Formula	Symmetry	Case	Theory	Remark	Result	experiment
InWN3	Pmc21	-	PBEsol	-	density 9.180 g/cm³; mean distance to the nearest neighbour 1.943 Å; lattice constant a 3.569 Å; lattice constant c 5.680 Å; mean distance from the In site to its 8 nearest neighbours 2.543 Å	-
Co2FeGe4	No. 12	biaxial ε∥ = +2.4%, (001) plane	PBEsol	-	lattice constant a 12.40 Å; lattice constant b 3.073 Å; lattice constant c 5.904 Å; density 7.538 g/cm³; mean distance to the nearest neighbour 2.301 Å; shortest distance from Ge to its first shell of neighbours 2.257 Å	-
ZrGeO4 (zirconium germanate)	No. 88	under +6.75% shear between [100] and [001]	PBEsol	doubtful	hole mass (harmonic mean over directions) 1.269 m_e	-
VTiCoO4	No. 8	-	MACE-MPA-0 (machine-learned potential)	-	volume 11 Å³ per atom	-
2H-tungsten diselenide	No. 194	under +1.12% shear between [1-100] and [11-20]	GFN1-xTB (tight binding)	-	hole mass (harmonic mean over directions) 0.770 m_e; energy relative to the unstrained cell 0.587 meV/atom; shear stress 0.884 GPa	WSe2 (monolayer, P63/mmc): hole mass 0.45 m_e (monolayer, temperature dependence of Shubnikov-de Haas oscillation amplitude)
LuV2	P6/mmm	-	PBEsol+SOC	-	density of states within about 0.2 eV of the Fermi level 1.230 states/eV per atom	-
URh2Si2	Fmmm	+2.25% biaxial strain in the (110) plane	r2SCAN	-	density of states within about 0.4 eV of the Fermi level 0.588 states/eV per atom; largest spin moment on one atom 2.316 μB	URh2Si2 (I4/mmm): ordered moment 1.96 μB (for U, at 4.2 K, by neutron diffraction, on a polycrystal)
3R-Nb2CS2	-	uniaxial strain ∥ [11-20]: +1.6%	LDA	-	calculated band gap 0.0 eV	unstrained Nb2CS2 (MXene): band gap 0 eV (a metal, no gap)
B2Br3I3	Pm	at 4 GPa	BLYP+D3(BJ)	-	volume 27 Å³ per atom	-
Cs2NiTeO6	P-3m1	on the lattice of Cs2PdTeO6	PBEsol	-	bulk modulus 30 GPa	-
Ni4Pt3Ge4	No. 156	uniaxial strain ∥ [0001]: +0.8%	r2SCAN	-	lattice constant a 3.946 Å; lattice constant c 11.60 Å; density 11.79 g/cm³; mean distance to the nearest neighbour 2.403 Å; shortest distance from Pt to its first shell of neighbours 2.422 Å; longest distance from Pt to its first shell of neighbours 2.920 Å	-
Na2O (sodium oxide)	No. 164	-	CAM-B3LYP	doubtful: it includes the strain energy of another functional's geometry	energy relative to the R-3m structure 76.94 meV/atom	-
Zn3STe2	P3m1	-0.5% uniaxial strain along [1-100]	HSE06	-	mean transverse strain 0.147 %	-
HfPtS3Te	P3m1	+4.5% uniaxial strain along [0001], other dimensions held	rev-vdW-DF2	-	onset of strong absorption (10 per μm) 1.230 eV; reflectance at 589 nm 38.73 %; refractive index at 589 nm 3.750; extinction coefficient at 589 nm 1.385; refractive index at 193 nm 1.905; extinction coefficient at 193 nm 1.904	-
Sr2Ni4Si3	I-4m2	-	PET-OMat-S (machine-learned potential)	-	formation energy -0.4 eV per atom	-
Al3Co2Fe3	No. 160	at a pressure of 3 GPa	PBEsol	-	volume 11 Å³ per atom	-